Calculated properties

- Ni3Sn-type Pt$_{3}$U: LDA DOS within ~0.2 eV of E$_{F}$ 1.811 states/eV per atom, spin polarisation near the Fermi level 64.72 %, maximum local spin moment 0.949 μB; vs experiment: ordered moment 0.02 μB (for U, neutron scattering)